Relaxed structures from a DFT study of Li on As's site in As2Se3 (P21/c)

They can include metastable forms and reference structures, such as a clean host or a free molecule. Learned potentials proposed many of the starting structures, and made any amorphous part.

A periodic cell (As23LiSe36, charge +1, atomic moments summing to 0.6 μB), relaxed in r2SCAN+rVV10:
60
Lattice="0 9.9959 0 0.1042 0 12.0943 12.9675 0 0.0064" pbc="T T T"
As 0.737 3.563 0.023
As 12.507 6.771 0.13
As 3.868 6.853 0.129
As 8.182 6.752 0.174
Se 0.12 8.882 1.077
Se 8.863 8.811 1.19
Se 4.549 8.897 1.172
Se 2.052 2.122 1.46
Se 6.221 2.157 1.515
Se 10.437 2.058 1.554
Se 2.342 6.03 1.844
Se 6.634 5.95 1.878
Se 11.036 5.92 1.882
As 1.716 8.168 2.774
As 10.435 8.037 2.857
As 6.077 8.083 2.858
As 0.535 3.028 3.181
As 4.785 3.152 3.244
As 9.039 3.083 3.277
Se 0.096 0.802 3.937
Se 8.282 0.94 4.098
Se 4.214 1.007 4.205
Se 0.375 7.095 4.534
Se 9.049 6.952 4.572
Se 4.635 7.097 4.567
Se 10.735 3.531 4.97
Se 1.957 3.848 4.95
Se 6.328 3.887 4.958
As 11.248 1.249 5.512
As 2.687 1.798 5.941
As 6.913 1.767 5.915
As 10.489 8.054 6.191
As 1.762 8.298 6.155
As 6.071 8.278 6.17
Se 6.724 6.231 7.232
Se 2.432 6.257 7.205
Se 11.097 6.007 7.293
Se 12.394 1.762 7.513
Se 8.432 2.892 7.545
Se 4.089 3.038 7.547
Se 8.941 9.022 7.836
Se 4.58 9.151 7.893
Se 0.256 9.022 7.986
Li 10.17 1.357 8.865
As 3.985 7.043 8.899
As 8.289 6.952 8.925
As 12.604 6.84 8.96
As 6.907 2.002 9.261
As 2.711 2.083 9.314
Se 6.471 4.156 10.229
Se 2.219 4.252 10.244
Se 11.065 3.571 10.302
Se 11.169 7.91 10.607
Se 6.899 7.971 10.634
Se 2.572 8.06 10.61
Se 8.47 1.145 10.945
Se 4.296 1.29 10.963
Se 12.542 1.869 10.981
As 9.245 3.193 11.969
As 4.945 3.371 11.976

A periodic cell (As47LiSe72, charge -2), relaxed in r2SCAN+rVV10:
120
Lattice="0.1042 9.9959 12.0943 -0.1042 9.9959 -12.0943 -12.9675 9.9959 -0.0064" pbc="T T T"
Se -2.463 12.043 -10.665
Se -6.446 15.932 -10.255
As -11.406 18.034 -9.278
As -3.858 13.042 -8.92
Se -4.493 10.917 -7.954
Se -13.018 20.892 -7.997
Se -12.782 17.019 -7.524
Se -8.429 17.027 -7.529
Se -6.631 13.82 -7.266
Se -2.27 13.769 -7.275
As -5.954 11.778 -6.214
As -1.53 11.75 -6.154
As -10.344 21.81 -6.195
As -2.712 8.261 -5.919
As -11.387 18.269 -5.937
As -7.025 18.252 -5.931
Se -2.07 6.205 -4.869
Se -10.698 16.219 -4.891
Se -6.353 16.208 -4.875
Se -2.108 16.194 -4.869
Se -0.186 12.927 -4.68
Se -4.496 13 -4.656
Se -8.826 12.988 -4.587
Se -8.964 22.982 -4.575
Se -4.251 9.094 -4.211
Se -12.885 19.103 -4.203
Se -8.541 19.104 -4.216
Se -4.236 19.128 -4.229
As -4.831 6.978 -3.201
As -0.485 6.978 -3.206
As -9.127 16.986 -3.218
As -4.783 17.011 -3.202
As -0.566 17 -3.183
As -10.237 11.989 -2.874
As -5.779 11.979 -2.864
As -6.036 21.993 -2.861
Li -1.705 12.196 -2.753
As -10.478 21.968 -2.842
Se -2.251 4.114 -1.856
Se -10.823 14.111 -1.892
Se -6.446 14.069 -1.855
Se -10.931 24.09 -1.83
Se -2.066 14.402 -1.563
Se -6.242 7.993 -1.484
Se -1.895 7.964 -1.477
Se -10.527 17.986 -1.483
Se -6.208 18.005 -1.476
Se -1.92 18.12 -1.481
Se -3.988 11.31 -1.385
Se -12.969 21.1 -1.268
Se -0.062 1.232 -1.197
Se -8.663 11.191 -1.226
Se -8.808 21.178 -1.215
Se -4.441 21.214 -1.205
As -7.983 13.22 -0.158
As -12.34 13.275 -0.17
As -12.524 23.08 -0.175
As -8.186 23.22 -0.16
As -3.777 3.262 -0.147
As -3.587 13.358 -0.13
As -4.837 6.778 0.114
As -0.485 6.783 0.132
As -0.597 16.741 0.075
As -9.126 16.76 0.118
As -4.784 16.797 0.126
As -9.192 26.723 0.125
Se -4.173 8.846 1.126
Se -12.757 18.839 1.145
Se -8.537 8.794 1.157
Se -8.49 18.812 1.176
Se -4.188 18.857 1.197
Se -12.874 28.802 1.16
Se -10.942 12.028 1.383
Se -6.62 11.963 1.431
Se -6.733 22.025 1.435
Se -2.275 11.984 1.498
Se -10.949 21.991 1.527
Se -2.015 5.952 1.843
Se -10.642 15.906 1.831
Se -6.309 15.918 1.829
Se -2.085 15.951 1.84
Se -10.726 25.898 1.826
As -6.949 8.054 2.827
As -2.615 8.078 2.817
As -6.924 18.019 2.843
As -11.259 18.017 2.851
As -2.595 18.076 2.855
As -12.347 13.013 3.138
As -8.062 12.972 3.155
As -3.725 12.985 3.168
As -12.348 23.011 3.181
As -8.126 23.01 3.176
Se -8.652 10.89 4.204
Se -4.34 10.895 4.215
Se 0.005 10.921 4.241
Se -8.65 20.895 4.215
Se -4.013 7.051 4.541
Se -12.684 17.003 4.557
Se -8.327 16.997 4.565
Se -4.002 17.035 4.576
Se -10.716 13.836 4.73
Se -6.497 13.806 4.815
Se -2.207 13.805 4.872
Se -10.804 23.807 4.888
As -5.888 11.771 5.902
As -1.531 11.768 5.926
As -10.154 21.761 5.929
As -2.613 8.255 6.156
As -11.283 18.213 6.164
As -6.952 18.23 6.176
Se -10.684 16.156 7.229
Se -6.286 16.18 7.219
Se -4.506 13.001 7.516
Se -0.138 13.009 7.523
Se -8.484 19.045 7.889
Se -12.795 19.094 7.871
As -9.094 16.923 8.884
As -1.542 11.999 9.241
Se -6.521 14.1 10.246
Se -10.466 17.968 10.613

A periodic cell (As47LiSe72), relaxed in r2SCAN+rVV10:
120
Lattice="0.1042 9.9959 12.0943 -0.1042 9.9959 -12.0943 -12.9675 9.9959 -0.0064" pbc="T T T"
Se -2.495 11.961 -10.669
Se -6.456 15.891 -10.254
As -11.37 18.026 -9.256
As -3.899 12.986 -8.946
Se -0.069 10.812 -8.057
Se -4.561 10.853 -7.995
Se -12.758 16.981 -7.534
Se -8.45 16.997 -7.531
Se -2.314 13.678 -7.281
Se -6.635 13.768 -7.239
As -1.649 11.579 -6.288
As -5.997 11.686 -6.239
As -10.467 21.734 -6.197
As -2.685 8.157 -5.971
As -11.401 18.231 -5.909
As -7.054 18.217 -5.925
Se -2.086 6.113 -4.879
Se -2.015 16.05 -4.877
Se -10.721 16.173 -4.888
Se -6.429 16.155 -4.883
Se -0.418 12.517 -4.574
Se -4.593 12.936 -4.61
Se -8.889 12.955 -4.603
Se -9.041 22.924 -4.567
Se -4.221 9.068 -4.281
Se -12.942 19.024 -4.185
Se -4.196 18.988 -4.193
Se -8.567 19.068 -4.207
Li -2.598 11.649 -3.368
As -0.512 6.887 -3.21
As -4.797 6.965 -3.209
As -4.844 16.888 -3.21
As -0.46 16.882 -3.213
As -9.155 16.951 -3.215
As -10.293 11.937 -2.88
As -6.039 11.949 -2.874
As -6.032 21.941 -2.854
As -10.399 21.993 -2.785
Se -2.279 4.034 -1.883
Se -10.897 14.058 -1.915
Se -6.577 14.065 -1.867
Se -10.804 24.151 -1.777
Se -1.987 13.699 -1.661
Se -1.921 7.94 -1.501
Se -6.215 7.956 -1.487
Se -6.22 17.917 -1.481
Se -1.895 17.874 -1.499
Se -10.565 17.965 -1.495
Se -4.406 11.126 -1.256
Se -0.084 1.161 -1.205
Se -8.715 11.168 -1.208
Se -4.463 21.138 -1.196
Se -8.763 21.18 -1.18
Se -0.568 11.886 -1.135
As -3.79 3.196 -0.157
As -12.401 13.221 -0.182
As -3.805 13.144 -0.071
As -8.109 13.223 -0.138
As -8.088 23.22 -0.126
As -4.825 6.729 0.126
As -0.523 6.739 0.103
As -9.172 16.734 0.103
As -4.825 16.683 0.117
As -0.477 16.705 0.119
As -12.199 23.464 0.093
As -9.119 26.753 0.113
Se -4.159 18.736 1.149
Se -12.868 18.822 1.094
Se -8.471 18.774 1.148
Se -8.488 8.812 1.17
Se -4.178 8.779 1.179
Se -12.84 28.765 1.161
Se -10.974 12.022 1.39
Se -6.736 12.003 1.489
Se -10.952 21.925 1.493
Se -6.691 21.971 1.459
Se -2.482 11.968 1.557
Se -2.006 5.885 1.842
Se -6.35 15.848 1.834
Se -1.997 15.842 1.829
Se -10.701 15.934 1.824
Se -10.615 25.905 1.851
As -6.931 8.013 2.846
As -6.92 17.972 2.825
As -2.589 17.959 2.823
As -11.286 18.065 2.79
As -2.614 7.987 2.855
As -12.433 12.972 3.128
As -8.175 13.001 3.222
As -12.411 22.921 3.214
As -8.092 22.99 3.178
As -3.892 12.991 3.272
Se -0.044 10.817 4.21
Se -8.76 10.885 4.216
Se -4.463 10.861 4.236
Se -8.674 20.869 4.182
Se -3.997 16.928 4.541
Se -12.65 17.005 4.524
Se -4.013 6.946 4.569
Se -8.343 16.981 4.551
Se -10.9 13.795 4.817
Se -2.225 13.73 4.869
Se -6.614 13.771 4.909
Se -10.87 23.746 4.877
As -1.58 11.679 5.912
As -10.179 21.7 5.913
As -5.967 11.715 5.954
As -11.258 18.207 6.148
As -6.936 18.203 6.144
As -2.588 8.112 6.185
Se -10.597 16.15 7.191
Se -6.263 16.169 7.215
Se -4.516 12.931 7.513
Se -0.176 12.904 7.5
Se -12.782 19.013 7.878
Se -8.442 19.06 7.865
As -9.036 16.946 8.868
As -1.577 11.907 9.235
Se -6.485 14.068 10.235
Se -10.43 17.966 10.602

A periodic cell (As47LiSe72, charge +2), relaxed in r2SCAN+rVV10:
120
Lattice="0.1042 9.9959 12.0943 -0.1042 9.9959 -12.0943 -12.9675 9.9959 -0.0064" pbc="T T T"
Se -2.491 11.99 -10.628
Se -6.446 15.881 -10.258
As -11.346 18.026 -9.279
As -3.937 12.994 -8.895
Se -0.337 10.814 -7.967
Se -4.441 10.884 -7.847
Se -12.77 17.018 -7.56
Se -8.441 17 -7.54
Se -6.635 13.78 -7.241
Se -2.37 13.833 -7.245
As -6.011 11.728 -6.177
As -1.552 11.846 -6.159
As -10.248 21.555 -6.159
As -2.67 8.221 -5.963
As -11.375 18.223 -5.949
As -7.037 18.217 -5.943
Se -12.725 23.251 -5.172
Se -2.04 6.171 -4.911
Se -10.746 16.174 -4.905
Se -6.391 16.171 -4.885
Se -2.044 16.199 -4.862
Se -8.978 12.988 -4.628
Se -8.904 22.88 -4.608
Se -4.608 12.912 -4.55
Se -4.222 9.087 -4.239
Se -12.883 19.086 -4.188
Se -8.563 19.071 -4.228
Se -4.244 19.074 -4.214
As -0.462 6.934 -3.242
As -4.821 6.956 -3.221
As -9.162 16.956 -3.232
As -4.836 16.964 -3.208
As -0.482 17.015 -3.202
As -10.378 11.98 -2.888
As -6.106 11.98 -2.877
As -5.959 21.948 -2.87
As -10.282 22.012 -2.788
Li -2.553 10.218 -2.425
Se -2.266 4.085 -1.892
Se -0.755 12.248 -1.9
Se -10.949 14.112 -1.896
Se -6.654 14.112 -1.893
Se -2.274 14.024 -1.84
Se -10.719 24.178 -1.816
Se -1.948 7.849 -1.507
Se -6.205 7.971 -1.485
Se -10.555 17.988 -1.507
Se -6.247 17.976 -1.49
Se -1.909 18.019 -1.492
Se -0.126 1.209 -1.191
Se -8.827 11.226 -1.174
Se -8.692 21.176 -1.186
Se -4.392 21.176 -1.196
Se -4.588 11.213 -1.125
As -3.767 3.25 -0.159
As -12.487 13.293 -0.2
As -8.182 13.303 -0.17
As -12.36 23.475 -0.175
As -3.866 13.282 -0.125
As -8.025 23.217 -0.121
As -4.824 6.723 0.124
As -0.455 6.767 0.139
As -9.181 16.758 0.114
As -4.847 16.759 0.114
As -0.513 16.801 0.108
As -9.125 26.772 0.102
Se -12.855 18.872 1.088
Se -8.463 8.819 1.167
Se -4.167 8.775 1.169
Se -8.523 18.805 1.158
Se -4.206 18.807 1.167
Se -12.806 28.835 1.163
Se -11.154 21.988 1.286
Se -2.413 12.075 1.393
Se -11.124 12.067 1.483
Se -6.777 12.102 1.46
Se -6.638 21.959 1.467
Se -1.97 5.908 1.842
Se -6.359 15.907 1.838
Se -2.02 15.923 1.819
Se -10.744 15.956 1.831
Se -10.652 25.911 1.807
As -6.91 8.004 2.84
As -2.586 8.019 2.843
As -6.95 18.025 2.828
As -2.612 18.035 2.814
As -11.279 18.099 2.794
As -12.734 12.914 3.07
As -12.502 22.998 3.113
As -3.798 13.045 3.178
As -8.107 13.085 3.225
As -8.074 22.983 3.163
Se -8.705 10.918 4.128
Se -4.364 10.905 4.142
Se -0.094 10.886 4.122
Se -8.705 20.882 4.161
Se -12.652 17.053 4.541
Se -3.993 6.997 4.56
Se -8.367 17.016 4.551
Se -3.997 17.022 4.559
Se -10.884 23.778 4.741
Se -2.202 13.804 4.823
Se -6.517 13.795 4.887
Se -11.189 13.648 5.039
As -10.248 21.746 5.847
As -5.844 11.721 5.895
As -1.575 11.742 5.873
As -11.262 18.299 6.141
As -6.965 18.256 6.133
As -2.613 8.234 6.167
Se -6.288 16.214 7.196
Se -10.586 16.256 7.191
Se -4.462 12.971 7.487
Se -0.179 12.973 7.472
Se -12.772 19.126 7.87
Se -8.44 19.127 7.871
As -9.021 17.02 8.877
As -1.583 11.956 9.204
Se -6.449 14.073 10.218
Se -10.423 18.016 10.608

A periodic cell (As47LiSe72, charge -1, atomic moments summing to 0.6 μB), relaxed in r2SCAN+rVV10:
120
Lattice="0.1042 9.9959 12.0943 -0.1042 9.9959 -12.0943 -12.9675 9.9959 -0.0064" pbc="T T T"
Se -2.44 12.026 -10.596
Se -6.417 15.892 -10.247
As -11.368 17.988 -9.266
As -3.796 13.03 -8.828
Se -4.469 10.906 -7.902
Se -13.001 20.841 -7.926
Se -12.754 16.971 -7.526
Se -8.388 16.997 -7.524
Se -6.635 13.804 -7.213
Se -2.204 13.702 -7.13
As -5.95 11.754 -6.173
As -10.27 21.769 -6.164
As -1.545 11.613 -6.112
As -2.699 8.215 -5.91
As -11.343 18.199 -5.939
As -6.986 18.231 -5.933
Se -2.068 6.153 -4.868
Se -10.639 16.158 -4.891
Se -6.312 16.2 -4.857
Se -2.054 16.192 -4.831
Se -8.888 12.976 -4.586
Se -4.524 12.983 -4.582
Se -8.86 23 -4.584
Se -0.252 12.701 -4.462
Se -4.215 9.074 -4.195
Se -12.846 19.025 -4.214
Se -8.508 19.086 -4.225
Se -4.194 19.129 -4.238
As -0.469 6.908 -3.215
As -4.812 6.959 -3.193
As -9.087 16.97 -3.218
As -4.744 17.02 -3.189
As -0.517 17.041 -3.159
As -10.286 11.979 -2.852
As -10.294 21.971 -2.863
As -5.909 11.995 -2.828
Li -2.181 12.194 -2.764
As -5.968 21.978 -2.832
Se -10.85 14.104 -1.856
Se -10.894 24.071 -1.85
Se -2.236 4.111 -1.82
Se -6.529 14.105 -1.837
Se -2.201 14.406 -1.601
Se -1.87 7.934 -1.497
Se -6.215 7.97 -1.468
Se -0.108 11.206 -1.515
Se -10.504 17.985 -1.502
Se -6.177 18.026 -1.475
Se -1.9 18.136 -1.464
Se -4.198 11.303 -1.269
Se -0.068 1.224 -1.15
Se -8.707 11.196 -1.19
Se -8.709 21.177 -1.197
Se -4.394 21.195 -1.161
As -12.556 23.132 -0.27
As -3.745 3.251 -0.099
As -8.053 13.242 -0.134
As -12.351 13.269 -0.122
As -3.661 13.385 -0.099
As -8.092 23.216 -0.123
As -4.811 6.747 0.123
As -0.457 6.759 0.116
As -9.117 16.778 0.122
As -4.772 16.813 0.14
As -0.587 16.759 0.097
As -9.164 26.718 0.124
Se -4.136 8.806 1.143
Se -12.796 18.846 1.1
Se -8.498 8.775 1.173
Se -8.469 18.828 1.177
Se -4.174 18.864 1.225
Se -12.839 28.788 1.184
Se -11.068 21.961 1.422
Se -10.954 12.028 1.454
Se -6.665 11.99 1.451
Se -2.299 11.995 1.471
Se -6.671 22.011 1.482
Se -1.964 5.917 1.846
Se -6.304 15.924 1.837
Se -2.073 15.94 1.849
Se -10.645 15.951 1.841
Se -10.7 25.867 1.812
As -6.905 8.018 2.831
As -2.57 8.038 2.823
As -11.242 18.086 2.811
As -6.915 18.025 2.853
As -2.59 18.057 2.875
As -12.421 22.981 3.144
As -12.377 12.987 3.208
As -8.047 13.013 3.184
As -3.73 12.968 3.179
As -8.094 22.995 3.207
Se -8.642 10.914 4.205
Se -4.317 10.865 4.219
Se -0.032 10.894 4.222
Se -8.66 20.877 4.216
Se -12.64 17.035 4.535
Se -3.955 6.997 4.556
Se -8.328 17.005 4.573
Se -4.003 17.011 4.582
Se -6.453 13.798 4.836
Se -10.84 23.779 4.824
Se -10.806 13.808 4.855
Se -2.202 13.796 4.868
As -5.838 11.757 5.919
As -1.537 11.762 5.936
As -10.192 21.749 5.908
As -2.57 8.231 6.159
As -11.258 18.243 6.163
As -6.938 18.229 6.181
Se -10.667 16.189 7.236
Se -6.278 16.18 7.228
Se -4.46 12.996 7.531
Se -0.141 13.001 7.536
Se -12.773 19.127 7.873
Se -8.459 19.064 7.899
As -9.068 16.947 8.892
As -1.537 11.99 9.273
Se -6.461 14.094 10.263
Se -10.438 17.98 10.628

A periodic cell (As47LiSe72, charge +1, atomic moments summing to 0.7 μB), relaxed in r2SCAN+rVV10:
120
Lattice="0.1042 9.9959 12.0943 -0.1042 9.9959 -12.0943 -12.9675 9.9959 -0.0064" pbc="T T T"
Se -2.473 11.981 -10.643
Se -6.462 15.885 -10.251
As -11.359 18.035 -9.282
As -3.868 12.988 -8.9
Se -0.149 10.859 -7.978
Se -4.443 10.875 -7.895
Se -12.764 17.021 -7.551
Se -8.449 17.006 -7.541
Se -6.619 13.775 -7.242
Se -2.299 13.784 -7.243
As -5.969 11.719 -6.198
As -10.384 21.701 -6.195
As -1.504 11.798 -6.143
As -2.657 8.213 -5.964
As -11.375 18.246 -5.942
As -7.043 18.225 -5.944
Se -2.036 6.154 -4.917
Se -10.74 16.186 -4.911
Se -6.399 16.17 -4.897
Se -2.026 16.151 -4.882
Se -12.925 23.056 -4.884
Se -4.554 12.894 -4.573
Se -8.939 12.986 -4.635
Se -8.968 22.923 -4.588
Se -4.219 9.067 -4.241
Se -4.226 19.047 -4.212
Se -12.89 19.068 -4.173
Se -8.562 19.069 -4.226
As -4.821 6.935 -3.226
As -0.454 6.905 -3.247
As -4.834 16.938 -3.218
As -9.151 16.952 -3.236
As -0.474 16.965 -3.213
As -10.336 11.972 -2.899
As -6.068 11.972 -2.905
As -5.981 21.956 -2.872
As -10.322 22.001 -2.798
Li -2.566 10.162 -2.404
Se -2.261 4.063 -1.882
Se -10.925 14.091 -1.908
Se -6.61 14.095 -1.903
Se -2.171 13.864 -1.832
Se -10.789 24.147 -1.789
Se -0.705 12.05 -1.642
Se -1.947 7.811 -1.509
Se -6.206 7.949 -1.489
Se -10.547 17.98 -1.511
Se -6.231 17.956 -1.494
Se -1.908 17.963 -1.502
Se -0.097 1.184 -1.213
Se -8.77 11.207 -1.207
Se -8.707 21.179 -1.196
Se -4.416 21.164 -1.205
Se -4.585 11.183 -1.131
As -12.431 13.242 -0.184
As -8.131 13.268 -0.168
As -3.763 3.22 -0.147
As -3.831 13.246 -0.128
As -8.046 23.213 -0.125
As -12.34 23.425 -0.069
As -4.833 6.705 0.129
As -0.451 6.748 0.147
As -4.829 16.739 0.111
As -9.163 16.753 0.1
As -0.502 16.765 0.105
As -9.137 26.754 0.101
Se -8.489 18.801 1.142
Se -12.855 18.867 1.076
Se -12.824 28.814 1.149
Se -8.484 8.81 1.154
Se -4.167 8.761 1.163
Se -4.185 18.793 1.154
Se -11.014 12.032 1.42
Se -2.432 12.039 1.435
Se -11.092 21.949 1.367
Se -6.745 12.053 1.458
Se -6.648 21.968 1.461
Se -6.345 15.893 1.833
Se -2.014 15.907 1.824
Se -10.719 15.966 1.819
Se -10.658 25.907 1.82
Se -1.962 5.899 1.852
As -6.93 8.015 2.834
As -2.59 8.012 2.843
As -6.931 18.013 2.821
As -2.594 18.029 2.81
As -11.274 18.106 2.786
As -12.477 12.987 3.13
As -8.141 13.037 3.208
As -3.828 13.028 3.198
As -12.477 22.965 3.153
As -8.065 22.987 3.17
Se -8.716 10.911 4.179
Se -4.397 10.898 4.171
Se -0.085 10.86 4.161
Se -8.693 20.881 4.162
Se -12.646 17.049 4.521
Se -8.358 17.012 4.543
Se -3.994 6.988 4.558
Se -3.984 17.015 4.555
Se -10.921 13.781 4.845
Se -2.205 13.785 4.825
Se -10.883 23.767 4.784
Se -6.551 13.797 4.87
As -5.895 11.738 5.906
As -1.587 11.731 5.889
As -10.219 21.733 5.866
As -6.963 18.244 6.135
As -11.255 18.262 6.144
As -2.6 8.202 6.17
Se -10.604 16.205 7.188
Se -6.283 16.196 7.187
Se -4.482 12.972 7.489
Se -0.179 12.955 7.478
Se -12.773 19.085 7.869
Se -8.448 19.095 7.871
As -9.037 16.979 8.867
As -1.577 11.941 9.214
Se -6.462 14.076 10.226
Se -10.433 17.991 10.599

A periodic cell (As47LiSe72), relaxed in r2SCAN+rVV10:
120
Lattice="0.1042 9.9959 12.0943 -0.1042 9.9959 -12.0943 -12.9675 9.9959 -0.0064" pbc="T T T"
Se -2.532 11.976 -10.652
Se -6.464 15.892 -10.245
As -11.381 18.039 -9.257
As -3.941 12.991 -8.925
Se -0.102 10.806 -8.055
Se -4.615 10.853 -7.991
Se -12.767 16.995 -7.529
Se -8.461 17.006 -7.523
Se -2.339 13.669 -7.268
Se -6.671 13.767 -7.226
As -1.685 11.562 -6.28
As -6.041 11.681 -6.227
As -10.486 21.733 -6.191
As -2.686 8.158 -5.968
As -11.411 18.245 -5.903
As -7.063 18.226 -5.92
Se -2.1 6.114 -4.871
Se -2.039 16.054 -4.866
Se -10.738 16.182 -4.881
Se -6.44 16.164 -4.873
Se -0.468 12.488 -4.553
Se -4.61 12.904 -4.61
Se -8.933 12.957 -4.593
Se -9.067 22.934 -4.566
Se -4.217 9.069 -4.273
Se -12.948 19.022 -4.167
Se -4.197 18.996 -4.187
Se -8.567 19.075 -4.195
Li -2.623 11.573 -3.347
As -0.519 6.881 -3.205
As -4.808 6.967 -3.208
As -4.853 16.901 -3.203
As -0.472 16.888 -3.213
As -9.164 16.955 -3.212
As -10.34 11.944 -2.867
As -6.075 11.95 -2.864
As -6.058 21.949 -2.848
As -10.42 22.007 -2.78
Se -2.318 4.042 -1.877
Se -10.947 14.069 -1.91
Se -6.618 14.07 -1.868
Se -10.827 24.171 -1.782
Se -2.016 13.697 -1.678
Se -1.932 7.935 -1.493
Se -6.224 7.956 -1.481
Se -6.233 17.926 -1.475
Se -1.91 17.883 -1.5
Se -10.576 17.966 -1.489
Se -0.12 1.168 -1.202
Se -4.447 11.131 -1.241
Se -8.751 11.179 -1.2
Se -4.484 21.146 -1.191
Se -8.775 21.194 -1.184
Se -0.58 11.903 -1.134
As -12.443 13.228 -0.171
As -3.827 3.205 -0.144
As -8.144 13.235 -0.133
As -3.827 13.157 -0.074
As -8.116 23.238 -0.122
As -4.835 6.723 0.13
As -0.536 6.733 0.111
As -9.182 16.736 0.109
As -4.838 16.689 0.121
As -0.489 16.714 0.116
As -12.224 23.499 0.09
As -9.134 26.76 0.116
Se -12.888 18.821 1.098
Se -8.501 8.818 1.176
Se -4.196 8.777 1.183
Se -4.178 18.742 1.158
Se -8.496 18.781 1.155
Se -12.86 28.776 1.165
Se -11.011 12.031 1.396
Se -6.77 12.007 1.489
Se -10.978 21.955 1.481
Se -6.726 21.988 1.465
Se -2.509 11.978 1.552
Se -10.705 15.932 1.834
Se -6.356 15.858 1.844
Se -2.003 15.851 1.832
Se -2.014 5.879 1.855
Se -10.625 25.914 1.858
As -6.939 8.017 2.848
As -6.935 17.983 2.826
As -2.599 17.967 2.825
As -11.299 18.066 2.787
As -2.627 7.987 2.855
As -12.468 12.976 3.144
As -8.196 13.006 3.224
As -12.444 22.938 3.211
As -8.132 23 3.187
As -3.915 12.997 3.269
Se -0.078 10.827 4.197
Se -8.789 10.891 4.213
Se -4.49 10.867 4.23
Se -8.72 20.877 4.182
Se -4.005 16.937 4.546
Se -12.662 17.011 4.526
Se -4.024 6.949 4.577
Se -8.358 16.993 4.556
Se -10.936 13.795 4.834
Se -2.247 13.735 4.866
Se -6.631 13.773 4.907
Se -10.896 23.757 4.875
As -1.605 11.682 5.91
As -10.223 21.708 5.917
As -5.988 11.714 5.954
As -11.274 18.219 6.149
As -6.947 18.217 6.145
As -2.595 8.118 6.186
Se -10.614 16.163 7.195
Se -6.282 16.18 7.22
Se -4.54 12.934 7.511
Se -0.209 12.91 7.503
Se -12.788 19.025 7.887
Se -8.448 19.074 7.87
As -9.045 16.958 8.865
As -1.615 11.915 9.241
Se -6.516 14.079 10.231
Se -10.439 17.973 10.602

A periodic cell (As47LiSe72), relaxed in r2SCAN+rVV10:
120
Lattice="0.1042 9.9959 12.0943 -0.1042 9.9959 -12.0943 -12.9675 9.9959 -0.0064" pbc="T T T"
Se -2.515 11.986 -10.674
Se -6.438 15.901 -10.251
As -11.357 18.02 -9.269
As -3.916 12.999 -8.942
Se -0.082 10.816 -8.072
Se -4.586 10.859 -8.012
Se -12.755 16.994 -7.54
Se -8.443 17.006 -7.533
Se -2.306 13.682 -7.292
Se -6.633 13.768 -7.235
As -1.659 11.582 -6.294
As -6.006 11.68 -6.235
As -10.5 21.74 -6.192
As -2.673 8.185 -5.992
As -7.052 18.23 -5.927
As -11.397 18.255 -5.925
Se -2.097 6.147 -4.874
Se -2.006 16.073 -4.883
Se -10.735 16.197 -4.889
Se -6.443 16.165 -4.878
Se -0.456 12.51 -4.557
Se -4.571 12.899 -4.613
Se -8.886 12.961 -4.601
Se -9.098 22.942 -4.553
Se -4.208 9.111 -4.296
Se -4.186 18.998 -4.19
Se -12.932 19.054 -4.188
Se -8.558 19.095 -4.206
Li -2.629 11.472 -3.404
As -0.507 6.918 -3.213
As -4.778 7.008 -3.208
As -4.843 16.896 -3.218
As -0.449 16.917 -3.226
As -9.157 16.976 -3.226
As -6.043 11.947 -2.867
As -10.294 11.962 -2.868
As -10.441 22.007 -2.768
As -6.069 21.961 -2.839
Se -2.308 4.055 -1.88
Se -10.898 14.091 -1.919
Se -6.577 14.07 -1.871
Se -10.858 24.159 -1.755
Se -2.007 13.687 -1.671
Se -6.204 7.983 -1.482
Se -1.912 7.979 -1.497
Se -6.221 17.91 -1.481
Se -1.892 17.887 -1.499
Se -10.563 17.983 -1.493
Se -0.076 1.19 -1.197
Se -4.429 11.126 -1.234
Se -8.711 11.187 -1.2
Se -8.791 21.193 -1.175
Se -4.49 21.159 -1.189
Se -0.598 11.866 -1.139
As -3.818 3.219 -0.153
As -12.394 13.252 -0.178
As -3.81 13.149 -0.066
As -8.11 13.244 -0.132
As -8.128 23.238 -0.117
As -4.814 6.747 0.126
As -0.517 6.758 0.095
As -9.174 16.736 0.094
As -4.823 16.671 0.11
As -0.474 16.7 0.102
As -12.248 23.449 0.112
As -9.115 26.758 0.107
Se -12.865 18.835 1.101
Se -8.494 8.813 1.18
Se -4.178 8.794 1.194
Se -4.171 18.725 1.15
Se -8.476 18.77 1.155
Se -12.842 28.755 1.161
Se -10.966 12.053 1.39
Se -6.757 12.011 1.505
Se -10.982 21.919 1.502
Se -6.717 21.994 1.458
Se -2.497 11.962 1.567
Se -1.984 5.897 1.844
Se -6.34 15.839 1.837
Se -1.982 15.848 1.829
Se -10.693 15.932 1.825
Se -10.598 25.894 1.852
As -6.92 8.023 2.846
As -6.915 17.964 2.822
As -2.581 17.966 2.811
As -11.275 18.065 2.784
As -2.599 7.998 2.854
As -12.452 12.977 3.127
As -8.188 13.016 3.236
As -12.438 22.919 3.231
As -8.11 23 3.19
As -3.907 12.99 3.277
Se -0.076 10.81 4.212
Se -8.786 10.899 4.216
Se -4.497 10.863 4.232
Se -8.698 20.875 4.178
Se -3.99 16.946 4.538
Se -12.646 17.019 4.521
Se -4.004 6.96 4.568
Se -8.339 16.984 4.557
Se -10.928 13.802 4.82
Se -2.236 13.725 4.872
Se -6.618 13.773 4.917
Se -10.882 23.74 4.884
As -1.6 11.676 5.927
As -10.183 21.699 5.928
As -5.986 11.714 5.965
As -11.259 18.23 6.143
As -6.937 18.225 6.138
As -2.581 8.133 6.18
Se -10.61 16.172 7.195
Se -6.244 16.2 7.221
Se -4.539 12.932 7.523
Se -0.199 12.91 7.506
Se -12.772 19.053 7.877
Se -8.434 19.082 7.867
As -9.032 16.966 8.862
As -1.588 11.926 9.257
Se -6.537 14.092 10.235
Se -10.418 17.987 10.601
